rev-vdW-DF2 run on LiAc4HgGe2 (R-3m), +3% uniaxial strain along [0001] finished: calculated bandgap energy = 0.0 eV
DFT-PBE run on ordered MgS₀.₈₇₅Se₀.₁₂₅ (P3m1), uniaxially strained by -0.5% along [11̄00] finished: calculated bandgap energy = 2.6 eV
DFT (LDA) run on ordered Sn₀.₂₅Ge₀.₇₅Se (Pm), uniaxially strained by -3.6% along [010] finished: calculated bandgap energy = 0.4 eV
revPBE+D3(BJ) run on AgBiSeTe (R3m), +1.2% (112̄0) biaxial strain finished: calculated bandgap energy = 0.5 eV
revPBE run on cubic rubidium lead trichloride, P = 2 GPa finished: calculated bandgap energy = 1.9 eV
r2SCAN0 run on BaLa₂TiO₆ (R32), P = 4 GPa finished: calculated bandgap energy = 4.5 eV
DFT (LDA) run on SbBiN2O (Cc) finished: calculated bandgap energy = 0.4 eV
DFT-PBEsol run on Sn₅SbAs₆ (Cm) finished: calculated bandgap energy = 0.0 eV
DFT-PBE run on InSe (indium monoselenide), atomically thin sheet finished: calculated bandgap energy = 1.4 eV
PBE+rVV10L run on ordered GaTe₀.₅Se₀.₅ (P6̄m2), uniaxially strained by -0.8% along [112̄0] finished: calculated bandgap energy = 0.2 eV; vs observed: GaTe0.5Se0.5 (alloy, monoclinic, C2/m): band gap = 1.8 eV (nanostructure, photoluminescence)
DFT-PBEsol run on Ge₂HfTiO₆ (P4/mmm), using the Sn₂HfTiO₆ cell parameters finished: calculated bandgap energy = 1.1 eV
DFT-r2SCAN run on Mg₄As₂Se (P6̄m2) finished: calculated bandgap energy = 1.1 eV
LAK run on Ga₅P₂As₂Sb (R3m) finished: calculated bandgap energy = 0.3 eV
DFT-HSE06 run on AlB3N4 (P-6m2), at 4 GPa finished: calculated bandgap energy = 3.4 eV
DFT-PBE run on AgAl₅Se₈ (F4̄3m) finished: calculated bandgap energy = 0.3 eV
DFT-HSE06 run on Ga₂AlN₃ (P6₃mc) finished: calculated bandgap energy = 3.8 eV; vs observed: Ga2AlN3 (alloy, P63mc): band gap = 4.09 eV (film, photoluminescence peak)